According to PET-MAD-S 1.6 (machine-learned potential), orthorhombic Mg2 Pb3 S4 Se1 in #44 (+2% biaxial strain in the (001) plane) has an average volume per atom of 25 A^3/atom.
According to PBE, monoclinic La1 Ru4 Sb4 Y1 in #12 (-0.75% uniaxial strain along [001]) has an average volume per atom of 22 A^3/atom.
At the Tersoff (force field) level, GeSi2 in P3m1 (-1% uniaxial strain along [0001]) shows an average volume per atom of 21 A^3/atom.
At the SevenNet-0 (machine-learned potential) level, Mg3Ti2O7 in Cmc21 shows an average volume per atom of 10 A^3/atom.
According to LDA, stannite Cu2CdSnTe4 has an average volume per atom of 29 A^3/atom.
At the GFN1-xTB (tight binding) level, CoPtNi2Si4 in Pm (+2% uniaxial strain along [001]) (remark: doubtful: it relaxed to a cell whose proportions differ from the given one's by over 8%) shows an average volume per atom of 14 A^3/atom.
At the PET-OMat-S (machine-learned potential) level, cubic KCaF3 shows an average volume per atom of 18 A^3/atom.
According to PET-OMat-S (machine-learned potential), hexagonal Mo1 Pt1 in #187 has an average volume per atom of 15 A^3/atom.
According to PBE, Ga4Al3P7 in R3m (R3m order with 43% unlike pairs) has an average volume per atom of 21 A^3/atom.
According to MACE-MPA-0 (machine-learned potential), tetragonal Co2 Ge1 La1 Si1 in #107 (-1.5% biaxial strain in the (110) plane) has an average volume per atom of 16 A^3/atom.
At the PET-OMat-S (machine-learned potential) level, cubic SrTiO3 in #221 (-1% biaxial strain in the (110) plane) shows an average volume per atom of 12 A^3/atom. When unstrained SrTiO3 (Pm-3m) is measured, the volume is 11.91 Å³/atom (diffraction).
At the SevenNet-l3i5 (machine-learned potential) level, orthorhombic ordered Sn0.5Ge0.5O2 in #65 shows an average volume per atom of 11 A^3/atom.